crystal	space group	system	functional	remark	workfunction [eV]	experiment
Hf2CN	P4/mmm	(110) surface, 9.1 Å film	GGA-PBEsol	-	2.8	-
TiCoSi(0 0 1) surface	Pnma	6.9 Å film	r²SCAN	-	3.8	-
HoBi (holmium bismuthide)	Fm-3m	(0 0 1) slab, 6.3 Å film	PBE+U	doubtful: the cell isn't fully relaxed	4.2	-
InSe (indium monoselenide)	Pnnm	(0 1 0) slab, 11.1 Å film	PBE+D3(BJ)	-	4.1	InSe (R3m): work function = 4.5 eV ((001) face, XPS secondary-electron cutoff)
C40 tantalum digermanide(0001) surface	-	9.1 Å film	optB88-vdW	-	4.5	-
TaTiSi2(0 1 0) surface	Cmmm	11.4 Å film	GGA-PBE	-	3.9	-
HfZrNiP	P21/m	(010) surface, 3.6 Å film	GGA-PBE	-	3.6	-
rhombohedral bismuth(11-20) surface	R-3m	9.2 Å film	WC	-	4.1	Bi (α-As type, R-3m): work function = 4.3 eV
rhombohedral antimony(0001) surface	R-3m	11.0 Å film	PBEsol+SOC	doubtful: the k-mesh, or the interpolation on it, may be too coarse	4.4	Sb (R-3m): work function = 4.63 eV
CaGa2	-	film with its surfaces parallel to the (10-10) planes, about 8 Å thick	GGA-PBEsol	-	4.5	-
ordered Ta0.5Nb0.5C(1 1 0) surface	P4/mmm	4.4 Å film	GGA-PBEsol	-	3.4	-
SbVN2Cl2	R3m	2D slab, 1 layer	vdW-DF-C09	doubtful	5.6	-
TaWO4(1 0 0) surface	Cmmm	14.0 Å film	GGA-PBEsol	-	4.5	-
Heusler FeCo2Ge(1 1 0) surface	-	4.0 Å film	GGA-PBEsol	-	4.7	-
YNi	-	(001) film, about 11 Å thick, with Cr for the outermost Ni	GGA-PBEsol	-	3.3	-
YB4 (yttrium tetraboride)	P4/mbm	(1 0 0) slab, 14.2 Å film	r²SCAN	-	3.7	YB4 (phase not stated): work function = 3.45 eV (1890 K, effective work function, approximate, thermionic emission)
Ni2GeSi	P21	(100) surface, 13.7 Å film	GGA-PBE	-	4.6	-
ordered PdGe0.5Si0.5(0 1 0) surface	Pmc2_1	18.8 Å film	optB86b-vdW	-	4.6	-
MoSTe	R3m	2D slab, 3 layers	WC	doubtful	3.5	-
Ni3Cu3Al2(11-20) surface	R-3m	8.1 Å film	r2SCAN+rVV10	-	4.9	-
Sn2PbSi(0 1 0) surface	P2_1/m	8.9 Å film	r2SCAN+SOC	-	4.5	-
ordered Hf0.5Ti0.5N(1 1 0) surface	P4/mmm	4.4 Å film	GGA-PBEsol	-	2.1	-
CoCuSn2(11-20) surface	P-3m1	7.9 Å film	GGA-PBEsol	-	4.5	-
beta-zirconium monosilicide(1 1 0) surface	-	10.5 Å film	DFT-LDA	-	3.1	-